Relaxed structures from a DFT study of Re on Li's site in LiTaO3 (R3c)

They can include metastable forms and reference structures, such as a clean host or a free molecule. Learned potentials proposed many of the starting structures, and made any amorphous part.

A periodic cell (Li15O48ReTa16, charge +4, net moment 2 μB), relaxed in HSE06 with forces of up to 0.23 eV/Å left:
80
Lattice="5.1374 -8.8982 0 -5.1374 -8.8982 0 -5.1374 -2.9661 -9.201" pbc="T T T"
Li -7.632 -16.258 -9.195
Li -2.634 -16.272 -9.196
Li -5.125 -11.932 -9.175
Re -0.005 -11.916 -8.964
Ta -5.139 -14.831 -8.458
Ta -7.567 -10.316 -8.495
Ta -2.68 -10.26 -8.53
Ta -5.14 -6.115 -8.485
O -4.257 -19.569 -7.619
O -1.435 -11.681 -7.631
O -4.52 -4.369 -7.599
O -4.11 -16.129 -7.513
O -6.782 -15.068 -7.522
O -1.625 -15.04 -7.514
O -4.518 -13.287 -7.52
O -6.703 -11.677 -7.507
O -4.182 -10.592 -7.5
O -7.058 -8.857 -7.485
O -1.923 -8.857 -7.514
O -4.139 -7.29 -7.49
Li -5.131 -17.769 -6.948
Li -7.664 -13.362 -6.933
Li -2.596 -13.367 -6.927
Li -5.129 -8.922 -6.734
Ta -2.584 -16.313 -6.154
Ta -5.122 -11.883 -6.157
Ta -2.558 -7.401 -6.152
Ta 0.021 -11.864 -6.003
O -3.605 -17.626 -5.217
O -3.204 -14.782 -5.194
O -6.135 -13.167 -5.184
O -0.969 -13.203 -5.181
O -3.471 -12.101 -5.22
O -5.73 -10.331 -5.231
O -0.672 -10.342 -5.191
O -3.574 -8.7 -5.21
O -6.083 -7.641 -5.213
O -0.925 -7.616 -5.184
O -3.179 -5.853 -5.227
O -3.467 -3.127 -5.172
Li -5.137 -14.813 -4.67
Li -2.641 -10.373 -4.631
Li -7.641 -10.314 -4.647
Li -5.101 -5.994 -4.603
Ta -2.586 -13.408 -3.884
Ta -5.139 -8.895 -3.871
Ta -0.048 -8.844 -3.889
Ta -2.524 -4.435 -3.867
O -1.654 -18.037 -2.941
O -1.572 -14.654 -2.873
O -4.216 -13.565 -2.904
O 0.954 -13.558 -2.901
O -1.935 -11.841 -2.893
O -4.117 -10.203 -2.921
O 0.955 -10.217 -2.908
O -1.64 -9.094 -2.865
O -4.514 -7.353 -2.934
O 0.645 -7.373 -2.89
O -1.557 -5.771 -2.899
O -1.917 -2.93 -2.854
Li -2.531 -16.338 -2.364
Li -5.114 -11.848 -2.394
Li -2.609 -7.408 -2.367
Li -0.014 -11.897 -2.24
Ta -2.537 -10.49 -1.658
Ta 2.418 -10.349 -1.681
Ta -0.008 -5.937 -1.652
Ta 0.066 -14.782 -1.623
O -0.9 -16.258 -0.611
O -0.6 -13.31 -0.616
O -3.62 -11.676 -0.614
O 1.566 -11.654 -0.604
O -0.97 -10.6 -0.598
O -3.411 -8.872 -0.574
O 1.963 -8.829 -0.619
O -0.998 -7.269 -0.618
O -3.48 -6.166 -0.608
O 1.652 -6.106 -0.623
O -0.657 -4.402 -0.624
O -0.883 -1.492 -0.568

A periodic cell (Li15O48ReTa16, charge +3, net moment 3 μB), relaxed in HSE06 with forces of up to 0.11 eV/Å left:
80
Lattice="5.1374 -8.8982 0 -5.1374 -8.8982 0 -5.1374 -2.9661 -9.201" pbc="T T T"
Li -7.649 -16.271 -9.186
Li -2.627 -16.286 -9.189
Li -5.121 -11.929 -9.187
Re 0.003 -11.864 -8.948
Ta -5.137 -14.83 -8.464
Ta -7.573 -10.333 -8.508
Ta -2.676 -10.292 -8.507
Ta -5.159 -6.074 -8.512
O -4.242 -19.53 -7.603
O -1.51 -11.707 -7.599
O -4.515 -4.351 -7.603
O -4.113 -16.13 -7.515
O -6.776 -15.064 -7.52
O -1.627 -15.044 -7.511
O -4.519 -13.286 -7.523
O -6.705 -11.682 -7.506
O -4.207 -10.584 -7.5
O -7.061 -8.857 -7.5
O -1.934 -8.859 -7.515
O -4.138 -7.251 -7.499
Li -5.133 -17.767 -6.933
Li -7.68 -13.364 -6.931
Li -2.594 -13.363 -6.932
Li -5.135 -8.9 -6.754
Ta -2.58 -16.311 -6.158
Ta -5.13 -11.881 -6.156
Ta -2.558 -7.406 -6.158
Ta 0.002 -11.867 -6.029
O -3.598 -17.628 -5.224
O -3.2 -14.78 -5.2
O -6.139 -13.176 -5.192
O -0.974 -13.205 -5.184
O -3.481 -12.096 -5.219
O -5.744 -10.336 -5.223
O -0.667 -10.344 -5.191
O -3.579 -8.706 -5.218
O -6.081 -7.642 -5.215
O -0.93 -7.628 -5.191
O -3.187 -5.86 -5.228
O -3.485 -3.141 -5.186
Li -5.136 -14.828 -4.666
Li -2.629 -10.372 -4.611
Li -7.662 -10.329 -4.617
Li -5.108 -5.99 -4.602
Ta -2.584 -13.386 -3.873
Ta -5.138 -8.899 -3.868
Ta -0.022 -8.869 -3.876
Ta -2.532 -4.444 -3.873
O -1.644 -18.027 -2.932
O -1.576 -14.655 -2.876
O -4.219 -13.554 -2.902
O 0.945 -13.554 -2.908
O -1.935 -11.834 -2.909
O -4.113 -10.204 -2.927
O 0.992 -10.2 -2.904
O -1.627 -9.102 -2.879
O -4.514 -7.353 -2.933
O 0.647 -7.364 -2.902
O -1.563 -5.772 -2.9
O -1.927 -2.932 -2.882
Li -5.126 -11.829 -2.358
Li -2.602 -7.424 -2.355
Li -2.538 -16.34 -2.345
Li -0.002 -11.869 -2.252
Ta 0.058 -14.778 -1.621
Ta -2.546 -10.459 -1.627
Ta 2.495 -10.364 -1.626
Ta 0.003 -5.936 -1.647
O -0.922 -16.217 -0.604
O -0.608 -13.309 -0.615
O -3.596 -11.693 -0.618
O 1.566 -11.668 -0.608
O -0.949 -10.605 -0.608
O -3.308 -8.883 -0.604
O 1.956 -8.826 -0.624
O -0.984 -7.266 -0.621
O -3.482 -6.164 -0.618
O 1.646 -6.118 -0.617
O -0.658 -4.411 -0.622
O -0.904 -1.59 -0.6

A periodic cell (Li15O48ReTa16, charge +2, net moment 2 μB), relaxed in HSE06 with forces of up to 0.20 eV/Å left:
80
Lattice="5.1374 -8.8982 0 -5.1374 -8.8982 0 -5.1374 -2.9661 -9.201" pbc="T T T"
Li -7.659 -16.287 -9.193
Li -2.611 -16.294 -9.192
Li -5.13 -11.914 -9.198
Re 0.004 -11.863 -8.777
Ta -5.138 -14.83 -8.475
Ta -7.585 -10.327 -8.512
Ta -2.68 -10.302 -8.512
Ta -5.149 -6.069 -8.513
O -4.435 -4.454 -7.555
O -4.193 -19.409 -7.55
O -4.106 -16.123 -7.521
O -6.773 -15.072 -7.525
O -1.619 -15.041 -7.515
O -4.527 -13.284 -7.529
O -6.711 -11.676 -7.51
O -1.636 -11.72 -7.547
O -4.236 -10.57 -7.518
O -1.937 -8.865 -7.521
O -7.035 -8.836 -7.522
O -4.136 -7.282 -7.515
Li -5.14 -17.734 -6.885
Li -7.652 -13.373 -6.886
Li -2.614 -13.383 -6.89
Li -5.138 -8.9 -6.779
Ta -2.57 -16.312 -6.165
Ta -5.137 -11.873 -6.163
Ta -2.561 -7.417 -6.164
Ta 0 -11.866 -6.15
O -3.583 -17.619 -5.223
O -3.192 -14.777 -5.218
O -6.148 -13.173 -5.212
O -0.989 -13.189 -5.202
O -3.498 -12.09 -5.219
O -5.755 -10.332 -5.221
O -0.647 -10.342 -5.202
O -3.574 -8.718 -5.215
O -6.07 -7.636 -5.215
O -0.926 -7.637 -5.212
O -3.185 -5.878 -5.226
O -3.493 -3.161 -5.202
Li -5.133 -14.829 -4.645
Li -2.604 -10.386 -4.601
Li -7.684 -10.347 -4.604
Li -5.111 -5.963 -4.609
Ta -2.549 -13.37 -3.89
Ta -5.138 -8.899 -3.869
Ta -0.027 -8.908 -3.889
Ta -2.564 -4.421 -3.889
O -1.64 -18.021 -2.928
O -1.574 -14.662 -2.878
O -4.204 -13.565 -2.927
O 0.94 -13.565 -2.908
O -1.943 -11.823 -2.911
O -4.119 -10.205 -2.923
O 1.007 -10.197 -2.903
O -1.635 -9.1 -2.881
O -4.511 -7.359 -2.929
O 0.633 -7.369 -2.927
O -1.562 -5.754 -2.921
O -1.924 -2.924 -2.886
Li -5.107 -11.857 -2.352
Li -2.57 -16.344 -2.345
Li 0.001 -11.863 -2.272
Li -2.593 -7.399 -2.346
Ta 0 -5.937 -1.674
Ta 0.039 -14.807 -1.603
Ta -2.564 -10.431 -1.606
Ta 2.531 -10.364 -1.604
O -0.909 -16.214 -0.563
O -0.608 -13.311 -0.617
O -3.596 -11.708 -0.64
O 1.569 -11.667 -0.611
O -0.949 -10.605 -0.613
O -3.308 -8.895 -0.563
O 1.944 -8.818 -0.646
O -0.991 -7.259 -0.641
O -3.471 -6.158 -0.64
O 1.643 -6.126 -0.637
O -0.647 -4.405 -0.646
O -0.912 -1.579 -0.557

A periodic cell (Li15O48ReTa16, charge +1, net moment 1 μB), relaxed in HSE06 with forces of up to 0.16 eV/Å left:
80
Lattice="5.1374 -8.8982 0 -5.1374 -8.8982 0 -5.1374 -2.9661 -9.201" pbc="T T T"
Li -7.678 -7.438 -9.185
Li -2.581 -7.392 -9.174
Re 0.122 -11.901 -8.767
Ta -5.134 -14.826 -8.497
Ta -7.775 -10.453 -8.507
Ta -2.629 -10.35 -8.507
Ta -5.118 -5.829 -8.534
O -1.559 -11.769 -7.551
O -4.109 -16.107 -7.536
O -6.751 -15.06 -7.526
O -1.586 -14.999 -7.535
O -4.532 -13.283 -7.544
O -6.747 -11.7 -7.508
O -4.203 -10.601 -7.517
O -7.106 -8.857 -7.539
O -1.942 -8.878 -7.518
O -4.105 -7.198 -7.538
O -4.279 -19.35 -7.408
O -4.336 -4.406 -7.391
Li -5.179 -17.675 -6.873
Li -2.605 -13.384 -6.878
Li -5.165 -8.87 -6.928
Li -7.6 -13.392 -6.813
Ta -2.534 -16.356 -6.241
Ta -5.147 -11.871 -6.177
Ta -2.62 -7.406 -6.212
Ta 0.012 -11.835 -6.048
O -3.589 -17.585 -5.22
O -3.177 -14.782 -5.245
O -6.16 -13.175 -5.215
O -0.98 -13.189 -5.174
O -3.514 -12.105 -5.226
O -5.769 -10.339 -5.241
O -3.584 -8.721 -5.239
O -6.057 -7.638 -5.246
O -0.942 -7.633 -5.231
O -3.174 -5.871 -5.207
O -0.696 -10.342 -5.139
O -3.498 -3.115 -5.106
Li -2.551 -19.21 -4.596
Li -5.132 -14.843 -4.624
Li -2.629 -10.393 -4.634
Li -5.116 -5.964 -4.617
Ta -2.598 -13.429 -3.906
Ta -5.137 -8.903 -3.894
Ta -0.03 -8.841 -3.903
Ta -2.553 -4.446 -3.856
O -1.651 -18.018 -2.967
O -4.114 -10.226 -2.97
O -1.588 -14.693 -2.878
O -4.206 -13.574 -2.914
O 0.939 -13.582 -2.895
O -1.924 -11.85 -2.946
O 1.005 -10.176 -2.922
O -1.638 -9.083 -2.889
O -4.517 -7.372 -2.939
O 0.617 -7.352 -2.909
O -1.564 -5.753 -2.876
O -1.909 -2.936 -2.875
Li 2.527 -7.453 -2.358
Li -5.112 -11.869 -2.325
Li 0.015 -11.875 -2.317
Li -2.596 -7.414 -2.296
Ta -2.517 -10.47 -1.688
Ta 0.011 -14.826 -1.598
Ta 2.512 -10.368 -1.637
Ta -0.032 -5.929 -1.556
O -3.563 -11.698 -0.656
O -3.259 -8.904 -0.681
O -0.899 -1.578 -0.656
O -0.63 -13.328 -0.618
O 1.577 -11.68 -0.632
O -0.926 -10.61 -0.65
O 1.949 -8.833 -0.643
O -1.009 -7.233 -0.581
O -3.498 -6.177 -0.639
O 1.668 -6.162 -0.617
O -0.592 -4.386 -0.6
O -0.875 -16.249 -0.542
Li -0.02 -8.918 -0.005

A periodic cell (Li15O48ReTa16), relaxed in HSE06 with forces of up to 0.28 eV/Å left:
80
Lattice="5.1374 -8.8982 0 -5.1374 -8.8982 0 -5.1374 -2.9661 -9.201" pbc="T T T"
Li -5.135 -11.82 -9.184
Li -7.663 -7.451 -9.19
Li -2.616 -7.439 -9.195
Re 0.002 -11.874 -8.714
Ta -5.14 -14.837 -8.512
Ta -7.862 -10.475 -8.521
Ta -2.431 -10.48 -8.517
Ta -5.136 -5.766 -8.518
O -4.115 -16.107 -7.54
O -6.755 -15.091 -7.546
O -1.594 -15.003 -7.524
O -4.551 -13.309 -7.546
O -6.765 -11.678 -7.52
O -4.176 -10.655 -7.543
O -7.137 -8.862 -7.541
O -1.921 -8.925 -7.523
O -4.109 -7.191 -7.534
O -4.331 -19.324 -7.377
O -1.659 -11.889 -7.372
O -4.284 -4.394 -7.378
Li -5.14 -8.906 -7.06
Li -2.675 -13.461 -6.837
Li -7.559 -13.393 -6.836
Li -0.041 -8.761 -6.835
Ta -2.53 -16.378 -6.245
Ta -5.114 -11.813 -6.239
Ta -2.637 -7.434 -6.245
Ta -0.002 -11.874 -6.039
O -5.778 -10.328 -5.254
O -3.597 -17.588 -5.213
O -3.184 -14.788 -5.25
O -6.153 -13.169 -5.25
O -3.527 -12.119 -5.21
O -3.584 -8.745 -5.249
O -0.942 -7.65 -5.243
O -6.059 -7.635 -5.245
O -3.154 -5.897 -5.216
O -0.952 -13.225 -5.11
O -0.694 -10.367 -5.112
O -3.489 -3.118 -5.11
Li -2.558 -19.22 -4.631
Li -5.141 -14.836 -4.62
Li -2.628 -10.411 -4.625
Li -5.085 -5.979 -4.627
Ta -2.613 -13.433 -3.904
Ta -5.14 -8.905 -3.905
Ta -0.05 -8.834 -3.902
Ta -2.492 -4.453 -3.903
O -1.655 -18.019 -2.975
O -4.128 -10.227 -2.971
O -4.499 -7.365 -2.974
O -1.596 -14.698 -2.879
O -4.203 -13.593 -2.894
O 0.958 -13.577 -2.935
O -1.952 -11.849 -2.937
O 0.991 -10.188 -2.931
O -1.656 -9.078 -2.883
O 0.608 -7.367 -2.897
O -1.541 -5.746 -2.894
O -1.893 -2.936 -2.884
Li -0.002 -11.874 -2.361
Li -5.111 -11.894 -2.29
Li -2.567 -7.378 -2.303
Li 2.528 -7.438 -2.303
Ta 0.032 -14.779 -1.663
Ta -2.534 -10.456 -1.669
Ta 2.495 -10.39 -1.668
Ta -0.002 -5.942 -1.498
O -0.886 -16.216 -0.655
O -0.638 -13.314 -0.653
O -3.586 -11.691 -0.652
O -3.317 -8.932 -0.659
O 1.949 -8.855 -0.655
O -0.936 -1.568 -0.656
O 1.568 -11.7 -0.649
O -0.938 -10.595 -0.645
O -1.059 -7.234 -0.59
O -3.505 -6.165 -0.649
O 1.649 -6.203 -0.588
O -0.59 -4.376 -0.59

A periodic cell (Li15O48ReTa16, charge +6), relaxed in HSE06 with forces of up to 0.38 eV/Å left:
80
Lattice="5.1374 -8.8982 0 -5.1374 -8.8982 0 -5.1374 -2.9661 -9.201" pbc="T T T"
Li -7.634 -7.388 -9.198
Ta -5.138 -14.836 -8.443
Ta -2.662 -10.424 -8.387
Ta -7.704 -10.277 -8.385
Ta -5.055 -5.988 -8.386
Li -5.136 -8.896 -7.613
O -1.59 -15.036 -7.478
O -6.725 -11.656 -7.483
O -1.95 -8.9 -7.476
O -4.164 -19.437 -7.373
O -4.133 -16.139 -7.438
O -6.77 -15.043 -7.436
O -4.501 -13.314 -7.439
O -1.635 -11.69 -7.372
O -4.247 -10.589 -7.439
O -7.046 -8.822 -7.445
O -4.113 -7.281 -7.45
O -4.464 -4.46 -7.39
Li -2.551 -13.378 -6.92
Li -7.686 -13.314 -6.932
Li -0.034 -8.903 -6.909
Ta -0.004 -11.874 -6.273
Ta -2.641 -16.287 -6.176
Ta -5.126 -11.949 -6.189
Ta -2.509 -7.364 -6.18
O -3.21 -14.76 -5.183
O -6.16 -13.203 -5.187
O -0.908 -7.634 -5.178
O -3.532 -17.567 -5.109
O -1.007 -13.101 -5.099
O -3.572 -12.071 -5.107
O -5.871 -10.38 -5.146
O -0.556 -10.371 -5.098
O -3.496 -8.794 -5.145
O -6.051 -7.537 -5.138
O -3.174 -5.956 -5.104
O -3.566 -3.224 -5.09
Li -2.474 -10.478 -5.006
Li -7.839 -10.411 -4.994
Li -5.103 -5.814 -4.947
Li -0.001 -5.934 -4.52
Ta -5.137 -8.913 -4.276
Ta -2.584 -13.44 -3.888
Ta -0.084 -8.842 -3.885
Ta -2.478 -4.403 -3.89
Li 0.003 -11.86 -3.494
O 0.945 -13.517 -2.876
O -1.9 -11.85 -2.887
O 0.958 -10.22 -2.876
O 0.603 -7.371 -2.857
O -1.562 -14.678 -2.793
O -4.182 -13.585 -2.848
O -1.653 -9.093 -2.783
O -1.551 -5.724 -2.849
O -1.909 -2.909 -2.793
O -1.427 -17.973 -2.652
O -4.265 -10.046 -2.657
O -4.58 -7.57 -2.647
Li 2.469 -7.38 -2.32
Li -2.492 -7.338 -2.31
Li 0.028 -3.068 -2.294
Ta 0.065 -14.573 -1.638
Ta -2.383 -10.568 -1.641
Ta 2.315 -10.454 -1.64
Ta -0.003 -5.935 -1.563
Re -5.14 -8.89 -1.313
O -3.567 -11.644 -0.574
O -3.522 -8.916 -0.552
O 1.986 -8.883 -0.572
O -3.545 -6.17 -0.569
O -0.569 -4.362 -0.553
O -0.818 -1.397 -0.557
O -0.799 -16.387 -0.542
O -0.676 -13.335 -0.475
O 1.601 -11.716 -0.485
O -0.935 -10.557 -0.482
O -1.068 -7.208 -0.548
O 1.635 -6.219 -0.541
Li -0.059 -8.853 -0.013
Li 2.55 -4.519 0

A periodic cell (Li15O48ReTa16, charge +6), relaxed in DD-RSH-CAM with forces of up to 0.22 eV/Å left:
80
Lattice="5.1374 -8.8982 0 -5.1374 -8.8982 0 -5.1374 -2.9661 -9.201" pbc="T T T"
Li -7.6 -16.283 -9.19
Li -2.649 -16.225 -9.194
Li -5.171 -11.963 -9.196
Re -0.002 -11.862 -8.954
Ta -7.525 -10.257 -8.467
Ta -2.765 -10.275 -8.465
Ta -5.131 -6.147 -8.472
Ta -5.142 -14.822 -8.447
O -4.255 -19.63 -7.621
O -1.422 -11.658 -7.618
O -4.605 -4.288 -7.622
O -4.09 -16.1 -7.503
O -6.774 -15.09 -7.503
O -1.604 -15.038 -7.497
O -4.554 -13.269 -7.509
O -6.722 -11.653 -7.494
O -4.236 -10.564 -7.451
O -1.95 -8.878 -7.503
O -7.041 -8.836 -7.454
O -4.138 -7.275 -7.459
Li -5.162 -17.715 -6.943
Li -7.633 -13.353 -6.942
Li -2.621 -13.398 -6.95
Li -5.139 -8.893 -6.672
Ta -2.594 -16.314 -6.141
Ta -5.123 -11.876 -6.139
Ta -2.568 -7.386 -6.14
Ta -0.005 -11.859 -5.955
O -3.631 -17.605 -5.207
O -3.203 -14.79 -5.169
O -6.141 -13.162 -5.169
O -0.975 -13.208 -5.154
O -3.491 -12.124 -5.196
O -5.721 -10.338 -5.191
O -0.685 -10.342 -5.156
O -3.594 -8.671 -5.188
O -6.105 -7.66 -5.185
O -0.944 -7.621 -5.167
O -3.164 -5.846 -5.201
O -3.487 -3.127 -5.155
Li -5.143 -14.823 -4.699
Li -2.678 -10.365 -4.692
Li -7.647 -10.289 -4.696
Li -5.096 -6.022 -4.689
Ta -2.588 -13.453 -3.886
Ta -5.144 -8.892 -3.862
Ta -0.089 -8.827 -3.888
Ta -2.473 -4.4 -3.885
O -1.645 -18.031 -2.902
O -4.197 -13.576 -2.874
O 0.97 -13.503 -2.882
O -1.911 -11.879 -2.886
O -4.108 -10.189 -2.898
O 0.936 -10.194 -2.885
O 0.603 -7.368 -2.875
O -4.532 -7.349 -2.899
O -1.557 -5.729 -2.874
O -1.565 -14.665 -2.827
O -1.65 -9.104 -2.828
O -1.925 -2.907 -2.83
Li -5.113 -11.855 -2.458
Li -2.589 -7.386 -2.461
Li -2.583 -16.334 -2.447
Li -0.003 -11.858 -2.206
Ta 0.139 -14.68 -1.709
Ta -2.517 -10.574 -1.715
Ta 2.369 -10.325 -1.712
Ta -0.002 -5.929 -1.648
O -0.575 -13.33 -0.592
O -3.63 -11.645 -0.583
O 1.559 -11.613 -0.591
O -0.997 -10.624 -0.588
O 2.004 -8.817 -0.589
O -1.015 -7.249 -0.599
O -3.51 -6.206 -0.581
O 1.644 -6.143 -0.596
O -0.642 -4.387 -0.602
O -0.789 -16.414 -0.511
O -3.555 -8.895 -0.517
O -0.803 -1.368 -0.514

A periodic cell (Li15O48ReTa16, charge +5, net moment 1 μB), relaxed in DD-RSH-CAM:
80
Lattice="5.1374 -8.8982 0 -5.1374 -8.8982 0 -5.1374 -2.9661 -9.201" pbc="T T T"
Li -2.625 -16.249 -9.199
Li -5.132 -11.954 -9.192
Re -0.036 -11.879 -8.968
Ta -5.139 -14.828 -8.458
Ta -7.544 -10.323 -8.514
Ta -2.725 -10.264 -8.502
Ta -5.109 -6.138 -8.461
O -4.26 -19.655 -7.637
O -1.442 -11.66 -7.632
O -4.551 -4.339 -7.607
O -4.101 -16.105 -7.506
O -6.773 -15.089 -7.517
O -1.602 -15.055 -7.514
O -4.542 -13.281 -7.517
O -6.699 -11.667 -7.503
O -4.203 -10.588 -7.483
O -7.095 -8.876 -7.476
O -1.939 -8.869 -7.512
O -4.133 -7.296 -7.464
Li -5.141 -17.75 -6.966
Li -7.657 -13.359 -6.968
Li -2.614 -13.4 -6.94
Li -5.153 -8.925 -6.713
Ta -2.587 -16.321 -6.157
Ta -5.117 -11.885 -6.152
Ta -2.559 -7.4 -6.148
Ta 0.013 -11.878 -5.983
O -3.62 -17.611 -5.211
O -3.18 -14.791 -5.183
O -6.135 -13.159 -5.17
O -0.97 -13.205 -5.158
O -3.483 -12.125 -5.211
O -5.713 -10.337 -5.22
O -0.66 -10.35 -5.185
O -3.576 -8.685 -5.195
O -6.095 -7.669 -5.213
O -0.932 -7.62 -5.18
O -3.158 -5.856 -5.214
O -3.479 -3.136 -5.163
Li -5.121 -14.814 -4.698
Li -2.652 -10.381 -4.653
Li -7.637 -10.3 -4.717
Li -5.097 -6.021 -4.644
Ta -2.578 -13.426 -3.877
Ta -5.138 -8.897 -3.875
Ta -0.077 -8.83 -3.902
Ta -2.492 -4.421 -3.881
O -1.648 -18.044 -2.929
O -4.208 -13.588 -2.9
O 0.968 -13.538 -2.897
O -1.965 -11.848 -2.879
O -4.123 -10.193 -2.911
O 0.932 -10.211 -2.895
O -1.644 -9.108 -2.863
O 0.612 -7.377 -2.885
O -4.535 -7.347 -2.932
O -1.557 -5.745 -2.88
O -1.567 -14.653 -2.84
O -1.925 -2.92 -2.839
Li -5.104 -11.863 -2.452
Li -2.565 -16.336 -2.434
Li -2.608 -7.414 -2.414
Li -0.048 -11.883 -2.233
Ta 0.123 -14.726 -1.672
Ta -2.546 -10.497 -1.662
Ta 2.372 -10.337 -1.727
Ta -0.004 -5.927 -1.653
O -0.573 -13.316 -0.612
O -3.623 -11.661 -0.591
O 1.572 -11.618 -0.592
O -0.988 -10.616 -0.596
O -3.45 -8.86 -0.572
O 2.009 -8.819 -0.622
O -0.996 -7.261 -0.612
O -3.487 -6.172 -0.599
O 1.652 -6.132 -0.618
O -0.625 -4.39 -0.61
O -0.8 -16.311 -0.538
O -0.795 -1.399 -0.528
Li -2.464 -13.303 -0.021

A periodic cell (Li15O48ReTa16, charge +4, net moment 2 μB), relaxed in DD-RSH-CAM:
80
Lattice="5.1374 -8.8982 0 -5.1374 -8.8982 0 -5.1374 -2.9661 -9.201" pbc="T T T"
Li -5.128 -11.935 -9.182
Re -0.004 -11.922 -8.965
Ta -5.138 -14.832 -8.461
Ta -7.568 -10.316 -8.496
Ta -2.68 -10.262 -8.53
Ta -5.14 -6.117 -8.486
O -4.252 -19.585 -7.622
O -1.415 -11.667 -7.639
O -4.535 -4.367 -7.605
O -4.104 -16.112 -7.509
O -6.77 -15.084 -7.518
O -1.616 -15.057 -7.513
O -4.538 -13.291 -7.515
O -6.693 -11.661 -7.507
O -4.165 -10.612 -7.494
O -7.083 -8.863 -7.478
O -1.941 -8.857 -7.513
O -4.132 -7.268 -7.483
Li -5.136 -17.766 -6.963
Li -7.657 -13.364 -6.946
Li -2.6 -13.379 -6.939
Li -5.129 -8.923 -6.738
Ta -2.584 -16.316 -6.153
Ta -5.12 -11.884 -6.157
Ta -2.558 -7.4 -6.151
Ta 0.019 -11.86 -6.004
O -3.613 -17.609 -5.211
O -3.188 -14.785 -5.19
O -6.141 -13.15 -5.179
O -0.976 -13.184 -5.178
O -3.483 -12.117 -5.214
O -5.714 -10.331 -5.231
O -0.655 -10.346 -5.183
O -3.581 -8.686 -5.209
O -6.093 -7.655 -5.21
O -0.936 -7.63 -5.178
O -3.16 -5.856 -5.222
O -3.48 -3.138 -5.168
Li -5.138 -14.811 -4.686
Li -7.64 -10.31 -4.66
Li -2.646 -10.375 -4.645
Li -5.098 -5.996 -4.61
Ta -2.584 -13.412 -3.883
Ta -5.139 -8.896 -3.876
Ta -0.053 -8.844 -3.885
Ta -2.524 -4.43 -3.866
O -1.643 -18.047 -2.939
O -1.564 -14.643 -2.871
O -4.205 -13.581 -2.9
O 0.966 -13.575 -2.897
O -1.955 -11.842 -2.886
O -4.114 -10.189 -2.919
O 0.965 -10.197 -2.899
O -1.635 -9.106 -2.86
O -4.528 -7.358 -2.932
O 0.624 -7.374 -2.885
O -1.548 -5.753 -2.895
O -1.932 -2.928 -2.85
Li -2.531 -16.338 -2.38
Li -5.114 -11.851 -2.414
Li -2.609 -7.406 -2.383
Li -0.014 -11.901 -2.246
Ta -2.54 -10.493 -1.658
Ta 2.422 -10.344 -1.678
Ta -0.009 -5.936 -1.652
Ta 0.07 -14.783 -1.623
O -0.898 -16.252 -0.604
O -0.583 -13.314 -0.614
O -3.626 -11.664 -0.613
O 1.561 -11.636 -0.6
O -0.983 -10.614 -0.593
O -3.413 -8.873 -0.559
O 1.975 -8.827 -0.62
O -1.007 -7.251 -0.613
O -3.488 -6.176 -0.608
O 1.644 -6.122 -0.616
O -0.638 -4.4 -0.62
O -0.887 -1.485 -0.552
Li -2.488 -13.291 -0.003
Li 2.5 -13.301 -0.006

A periodic cell (Li15O48ReTa16, charge +3, net moment 3 μB), relaxed in DD-RSH-CAM:
80
Lattice="5.1374 -8.8982 0 -5.1374 -8.8982 0 -5.1374 -2.9661 -9.201" pbc="T T T"
Li -7.645 -16.269 -9.195
Li -2.632 -16.285 -9.198
Li -5.121 -11.935 -9.196
Re 0.003 -11.865 -8.946
Ta -5.137 -14.83 -8.466
Ta -7.57 -10.331 -8.51
Ta -2.679 -10.291 -8.509
Ta -5.159 -6.077 -8.513
O -4.236 -19.548 -7.61
O -1.497 -11.692 -7.606
O -4.534 -4.347 -7.609
O -4.106 -16.113 -7.512
O -6.764 -15.078 -7.516
O -1.618 -15.06 -7.51
O -4.537 -13.289 -7.519
O -6.695 -11.666 -7.506
O -4.192 -10.601 -7.494
O -7.084 -8.861 -7.494
O -1.953 -8.858 -7.515
O -4.131 -7.229 -7.493
Li -5.135 -17.764 -6.946
Li -7.676 -13.364 -6.944
Li -2.595 -13.367 -6.945
Li -5.135 -8.901 -6.758
Ta -2.581 -16.312 -6.157
Ta -5.129 -11.881 -6.155
Ta -2.558 -7.405 -6.156
Ta 0.002 -11.867 -6.027
O -3.605 -17.611 -5.218
O -3.183 -14.784 -5.195
O -6.145 -13.159 -5.188
O -0.98 -13.187 -5.181
O -3.492 -12.111 -5.215
O -5.728 -10.337 -5.221
O -0.649 -10.347 -5.188
O -3.586 -8.691 -5.217
O -6.09 -7.656 -5.214
O -0.94 -7.641 -5.187
O -3.168 -5.862 -5.223
O -3.497 -3.154 -5.183
Li -5.137 -14.828 -4.68
Li -2.632 -10.373 -4.617
Li -7.661 -10.326 -4.623
Li -5.107 -5.993 -4.61
Ta -2.582 -13.388 -3.871
Ta -5.138 -8.899 -3.873
Ta -0.025 -8.87 -3.873
Ta -2.532 -4.442 -3.871
O -1.632 -18.037 -2.929
O -1.568 -14.642 -2.873
O -4.208 -13.57 -2.898
O 0.956 -13.571 -2.903
O -1.955 -11.835 -2.904
O -4.109 -10.189 -2.925
O 1.002 -10.182 -2.899
O -1.62 -9.115 -2.876
O -4.529 -7.358 -2.931
O 0.627 -7.365 -2.898
O -1.554 -5.755 -2.896
O -1.942 -2.932 -2.878
Li -2.537 -16.341 -2.357
Li -5.127 -11.828 -2.369
Li -2.604 -7.426 -2.366
Li -0.001 -11.868 -2.259
Ta 0.059 -14.781 -1.621
Ta -2.55 -10.458 -1.625
Ta 2.497 -10.361 -1.625
Ta 0.002 -5.936 -1.649
O -0.921 -16.209 -0.596
O -0.59 -13.313 -0.611
O -3.603 -11.679 -0.617
O 1.56 -11.65 -0.605
O -0.962 -10.619 -0.605
O -3.302 -8.887 -0.596
O 1.971 -8.828 -0.624
O -0.993 -7.251 -0.616
O -3.49 -6.176 -0.618
O 1.638 -6.134 -0.613
O -0.64 -4.41 -0.618
O -0.91 -1.593 -0.592
